DFT results

compound, symmetry, system, theory, remark, result, expt.
wolframite-type magnesium molybdate, -, -, hybrid DFT (HSE06), -, calculated maximum gap around the Fermi energy 3.924 eV; calculated occupied-unoccupied gap 3.924 eV, "MgMoO4 (C2/m): band gap = 4.97 eV (single crystal, optical absorption edge)"
Ca2 Cu4 Ga3 Mg1, C222, "substitutional gold on the copper site (site 2 of 3), 1-in-12 replacement", DFT (r2SCAN), -, substitution energy E_sub -0.61 eV, -
gamma-titanium aluminide, P4/mmm, "substitutional molybdenum on the aluminum site, 1-in-16 replacement", PET-OMat-S (machine-learned potential), -, substitution energy E_sub 0.63 eV, -
Al1 Bi1 Ga2 N4, Ama2, -, WC, doubtful: it includes the strain energy of another functional's geometry, formation energy from the elements -0.25 eV per atom, -